Simulation summary

When yttrium oxide (R-3c, rhombohedral) is calculated with r2SCAN, the mean atomic volume is 14.6 Å³ per atom. Experimentally, Y2O3 (Ia-3) has a volume of 14.89 Å³/atom (diffraction).
When the Ti2Cu3Si(10-10) surface (P6_3/mmc, hexagonal) (d_slab = 12.6 Å) is calculated with HSEsol, the workfunction is 3.86 eV.
When IrGa2 (P-62m) is calculated with SevenNet-l3i5 (machine-learned potential), the mean atomic volume is 15.2 Å³ per atom. When IrGa2 (Cmcm) is measured, the volume is 15.32 Å³/atom (diffraction).
We ran rVV10 on the neutral Se vacancy (site 2 of 3) in TaWSe3Te (Imm2, orthorhombic) (24-atom supercell, referenced to the pure elements) and found that its defect formation energy is 3.13 eV.